[SevenNet-0 (machine-learned potential)] SrCa2Al [P4/mmm] (remark: without LO-TO splitting): maximum zone-center phonon frequency (no LO-TO splitting) = 182 cm-1
[Stillinger-Weber (force field)] CdZn4SSe4 [I-4m2] (remark: without LO-TO splitting): maximum zone-center phonon frequency (no LO-TO splitting) = 426 cm-1
[DFT (r2SCAN)] HfCoNiIn [F-43m] (remark: doubtful; without LO-TO splitting): maximum zone-center phonon frequency (no LO-TO splitting) = 205 cm-1
[DFT-PBEsol] Ag2Te3 [Immm] (remark: without LO-TO splitting): maximum zone-center phonon frequency (no LO-TO splitting) = 157 cm-1
[PET-OMAD-S (machine-learned potential)] ZnIn4P4S [R3m] (remark: without LO-TO splitting): maximum zone-center phonon frequency (no LO-TO splitting) = 352 cm-1
[EAM (force field)] TiCuAl [P-6m2] (remark: doubtful: it relaxed to a cell whose proportions differ from the given one's by over 8%; without LO-TO splitting): maximum zone-center phonon frequency (no LO-TO splitting) = 281 cm-1
[MACE-MPA-0+D3(BJ) (machine-learned potential)] BiInSb2Se6 [Cm] (remark: without LO-TO splitting): maximum zone-center phonon frequency (no LO-TO splitting) = 207 cm-1
[DFT-PBEsol] PdAuCuSn2 [P3m1] (remark: without LO-TO splitting): maximum zone-center phonon frequency (no LO-TO splitting) = 197 cm-1
[PET-MAD-S 1.6 (machine-learned potential)] Nb8Au [I4/mmm] (remark: without LO-TO splitting): maximum zone-center phonon frequency (no LO-TO splitting) = 220 cm-1
[DFT-PBEsol] double perovskite Ca2CoTeO6 (remark: without LO-TO splitting): maximum zone-center phonon frequency (no LO-TO splitting) = 614 cm-1; vs observed: highest zone-centre phonon 725 cm⁻¹ (powder, 295 K, unpolarised Raman scattering)
[PET-OMat-S (machine-learned potential)] V2HfMoO8 [Cmm2] (remark: doubtful: it relaxed to a cell whose proportions differ from the given one's by over 8%; without LO-TO splitting): maximum zone-center phonon frequency (no LO-TO splitting) = 752 cm-1
[MACE-MPA-0 (machine-learned potential)] YNbN2O [Pmc21] (remark: without LO-TO splitting): maximum zone-center phonon frequency (no LO-TO splitting) = 687 cm-1
[MACE-MPA-0 (machine-learned potential)] CrPd4Au4 [I4/mmm] (remark: not the ground state; without LO-TO splitting): maximum zone-center phonon frequency (no LO-TO splitting) = 181 cm-1
[PET-OMat-S+D3(BJ) (machine-learned potential)] Y5ScN6 [C2/m] (remark: without LO-TO splitting): maximum zone-center phonon frequency (no LO-TO splitting) = 577 cm-1
[PET-OMat-S (machine-learned potential)] Nb2Ir2In [P4/mbm] (remark: without LO-TO splitting): maximum zone-center phonon frequency (no LO-TO splitting) = 256 cm-1
[DFT-PBEsol] ScAl2Si2 [P-3m1] (remark: without LO-TO splitting): maximum zone-center phonon frequency (no LO-TO splitting) = 390 cm-1